DFT results

Within r²SCAN+rVV10, Mn₂SiTe₄ in I4̄ is found to have a mass density of 5.03 g/cm³, an energy above the convex hull of competing phases of 45 meV/atom and a cohesive energy E_c of 3.43 eV atom⁻¹.

GaAsSe in Pm was studied in derived from AFQMC on cohesion (with the RPA's size correction), where its correlation part of the cohesive energy equals 1.71 eV atom⁻¹.

As₂O₃ in Pnn2 was studied in HSE06+D3, where its mean atomic volume equals 15.8 Å3/atom. Experimentally, As2O3 (P21/c) has a volume of 15.30 Å³/atom (diffraction).

V₁₁MnN₆H₂ in Pm was studied in r2SCAN, where its heat of formation equals -0.93 eV atom⁻¹.